First-principles data

When an ultrathin sheet of F1 H6 P1 Si1 is calculated with TPSS, the calculated Eg is 4.9 eV.

When rock-salt NaBr (Fm-3m) is calculated with WC, the calculated direct band gap is 3.957 eV. When it is measured, the band gap is 7.5 eV (NaCl structure).

We ran PBE on Ni2B (dinickel boride) (I4/mcm) and found that its a-axis length is 4.974 Å, its lattice parameter c is 4.267 Å, its crystallographic density Dx is 8.067 g/cm³ and its average nearest-neighbor distance is 2.133 Å. Experimentally, it has a = 4.98, c = 4.24 Å (CuAl2 type (C16)) and a density of 7.9 g/cm³ (298 K).

We ran PBE on LaTaO4 (lanthanum tantalate) (Cmc2_1) (applied [100]–[010] shear of +3.6%) (remark: doubtful) and found that its mh* (harmonic average over directions) is 2.857 mₑ.

When Pb2ZrTiO6 (R3m) is calculated with rSCAN (remark: doubtful: it includes the strain energy of another functional's geometry), the ΔEf is -2.7 eV per atom.

We ran r²SCAN on cubic lithium bismuthide and found that its lowest zone-center optical phonon frequency (negative if imaginary) is 155.4 cm-1.

When Pt4GeSi3 (Pm) is calculated with PW91, the average DOS within approximately ±0.2 eV of the Fermi level is 0.230 states/eV per atom.

We ran r2SCAN+rVV10 on In2 P1 Sb1 (P-4m2) and found that its ΔEf is -0.2 eV per atom.

When InAl4N5 (R-3m) (-2.25% biaxial strain in the (0001) plane, other dimensions held) is calculated with PBEsol, the lowest zone-center optical phonon frequency (negative if imaginary) is 123.2 cm-1, the ε∞ (isotropic average) is 5.814, the long-wavelength refractive index n∞ averaged over polarisation directions is 2.411 and the birefringence n∥ − n⊥ relative to the optic axis is 0.093. Measurements on Al0.8In0.2N (alloy, P63mc) find an electronic permittivity of 4.8 (film, along c, 300 K, spectroscopic ellipsometry) and a size of the birefringence of 0.068 (film, at 413 nm, optically positive, spectroscopic ellipsometry).

We ran SevenNet-l3i5 (machine-learned potential) on N2 Nb1 Ta1 (P-6m2) (ordered, space group P-6m2, 62% unlike pairs) and found that its volume per atom is 11 Å³/atom.

We ran PBEsol on Cr4 Mg1 O8 (F-43m) (antiferromagnetic order between adjacent (001) planes) and found that its total magnetic moment per atom is 0.0 μB per atom.

When Al3 O6 Sc1 (P-3m1) is calculated with PET-MAD-S 1.6 (machine-learned potential), the volume per atom is 10 Å³/atom.

We ran PBE+D3(BJ) on Re1 S2 Te2 V1 (P-6m2) and found that its total magnetic moment per atom is 0.1 μB per atom.

We ran HSE06@PBE on LiAgNb2O6 (R3) and found that its calculated direct band gap is 4.587 eV.

We ran HSE06@PBE on 2H-aluminium phosphide (biaxially strained by +1% in the (0001) plane) and found that its calculated direct band gap is 3.051 eV. When unstrained AlP (zincblende, F-43m) is measured, the smallest direct gap is 3.62 eV (300 K, excitonic gap, photoluminescence).

We ran PBEsol on Al1 Ga1 N1 P1 (P3m1) (+1.2% strain applied along the [11-20] axis) and found that its volume per atom is 16 Å³/atom.

We ran MACE-MPA-0 (machine-learned potential) on Cu4Mg4AsP3 (P-43m) and found that its bulk modulus K is 78 GPa.

We ran PBE0@PBE on GeSi3O8 (Immm) (at 8 GPa) and found that its calculated Eg is 7.0 eV.

We ran PBE on WMoO6 (Amm2) (at 1.5 GPa) and found that its volume per atom is 14 Å³/atom.

When In1 N2 Sc1 (P3m1) is calculated with PBE (remark: doubtful: it includes the strain energy of another functional's geometry), the ΔEf is -0.8 eV per atom.

When Al5 As3 Ga1 P3 (P3m1) (external pressure of 4 GPa) is calculated with r²SCAN, the volumetric strain is -4.356 %.

We ran PBE on Ag1 Co2 Ni1 (P4/mmm) and found that its ΔEf is 0.3 eV per atom.

We ran PBEsol on C2 N3 Nb2 Ti3 (Imm2) (biaxially strained by -1.5% in the (001) plane) and found that its average DOS within approximately ±0.2 eV of the Fermi level is 0.384 states/eV per atom, its strain energy Es is 8.826 meV/atom and its direction-averaged in-plane stress σip (positive for tension) is -9.398 GPa.

When Cd2 Hg2 S2 Se1 Te1 (Pm) is calculated with MACE-MPA-0+D3(BJ) (machine-learned potential), the volume per atom is 29 Å³/atom.